{"compound": "ZnPb₅Se₂Te₄", "space_group": "P3m1, no. 156", "method": "SCAN+rVV10", "mean atomic volume [A^3/atom]": 38.5}
{"compound": "Mo2CoB2", "space_group": "Immm", "system": "+1% biaxial strain in the (001) plane", "method": "HISS", "mean atomic volume [A^3/atom]": 10.0}
{"compound": "Cs2ScAlTe4", "space_group": "C2", "method": "mBEEF", "mean atomic volume [A^3/atom]": 46.2}
{"compound": "GaInMg₂Li₂O₆", "space_group": "C2, no. 5", "method": "DFT (PBEsol)", "mean atomic volume [A^3/atom]": 9.6}
{"compound": "BeS", "space_group": "P4₂/mnm, no. 136", "system": "uniaxial strain ε = +0.5% along [001]", "method": "SevenNet-l3i5 (machine-learned potential)", "mean atomic volume [A^3/atom]": 15.2}
{"compound": "YBaNO", "space_group": "P4/mmm, no. 123", "method": "SCAN", "mean atomic volume [A^3/atom]": 18.0}
{"compound": "Mo₃As₂P", "space_group": "P6̄2c, no. 190", "method": "SCAN+rVV10", "mean atomic volume [A^3/atom]": 15.3}
{"compound": "Ag2Ga2TeS3", "space_group": "C2", "method": "r2SCAN meta-GGA", "mean atomic volume [A^3/atom]": 23.5}
{"compound": "CdSiP₂ chalcopyrite", "method": "HSEsol", "mean atomic volume [A^3/atom]": 20.8}
{"compound": "corundum-type Ga₂O₃", "method": "r2SCAN meta-GGA", "mean atomic volume [A^3/atom]": 9.6, "measured": "Ga2O3 (C2/m): volume = 10.44 Å³/atom (273 K, diffraction)"}
{"compound": "Bi2AsP5S12", "space_group": "Pm", "method": "r²SCAN+D3(BJ)", "mean atomic volume [A^3/atom]": 22.0}
{"compound": "Pb2Sn2Se2TeS", "space_group": "Cm", "system": "+0.8% uniaxial strain along [010]", "method": "r2SCAN meta-GGA", "mean atomic volume [A^3/atom]": 29.4}
{"compound": "Y₂CuS₃", "space_group": "P3̄m1, no. 164", "method": "DFT (PBEsol)", "mean atomic volume [A^3/atom]": 18.9}
{"compound": "HfTaN", "space_group": "Pmn21", "method": "DFT (PBEsol)", "mean atomic volume [A^3/atom]": 13.9}
{"compound": "Zn₂HgCdMg₂Te₆", "space_group": "P2, no. 3", "method": "DFT (PBEsol)", "mean atomic volume [A^3/atom]": 28.3}
{"compound": "Li2HfCl6", "space_group": "R-3", "system": "-3% uniaxial strain along [11-20]", "method": "optB88-vdW", "mean atomic volume [A^3/atom]": 21.7}